r2SCAN meta-GGA predicts that ZrGeSb (space group P4/nmm) (+2% uniaxial strain along [001]) has a volume of 21 Å³/atom.
GFN1-xTB (tight binding) predicts that cubic BAs (space group F-43m) has a volume of 13 Å³/atom. In the lab, it shows a volume of 13.63 Å³/atom (diffraction).
GGA-PBEsol gives Cu2SnS2Se (space group Cmc2_1) a volume of 21 Å³/atom.
GGA-PBEsol predicts that Al2ScPd2 (space group C2/m) has a volume of 16 Å³/atom.
PET-MAD-S 1.6+D3(BJ) (machine-learned potential) predicts that skippenite (Bi2Se2Te) (space group R-3m) (at 6 GPa) has a volume of 27 Å³/atom. Experiment gives Bi2Se2Te (R-3m) at ambient pressure a volume of 29.43 Å³/atom (diffraction).
DFT-LDA gives cristobalite-type boron arsenate (-1.2% biaxial strain in the (110) plane) a volume of 11 Å³/atom. Experimentally, unstrained BAsO4 (I-4) has a volume of 11.26 Å³/atom (diffraction).
r2SCAN meta-GGA predicts that CaHfSi2O7 (space group C2) has a volume of 12 Å³/atom.
PET-MAD-S 1.6 (machine-learned potential) predicts that TiSi2-type RuAl2 (-2% biaxial strain in the (001) plane) has a volume of 13 Å³/atom.
PET-MAD-S 1.6 (machine-learned potential) predicts that Ta2AlC (space group Cm) has a volume of 14 Å³/atom.
MACE-MPA-0 (machine-learned potential) predicts that Sr2Fe2OSe2F2 (space group I4/mmm) (at 8 GPa) has a volume of 17 Å³/atom.
HSE06 hybrid DFT gives cubic antiperovskite Ca3GeO (space group Pm-3m) a volume of 21 Å³/atom. In the lab, Ca3GeO (Pm-3m) shows a volume of 21.14 Å³/atom (diffraction).
MACE-MPA-0 (machine-learned potential) predicts that LaYTl2S4 (space group P2/m) (+0.8% biaxial strain in the (001) plane) has a volume of 29 Å³/atom.
r2SCAN meta-GGA gives Rb4CdP2 (space group R-3m) a volume of 41 Å³/atom.
GGA-PBEsol gives Cd3PbS4 (space group Pm-3m) a volume of 21 Å³/atom.
GGA-PBEsol gives Ga2PBi (space group P3m1) a volume of 25 Å³/atom.
GFN1-xTB (tight binding) predicts that B3NP2 (space group Imm2) has a volume of 10 Å³/atom.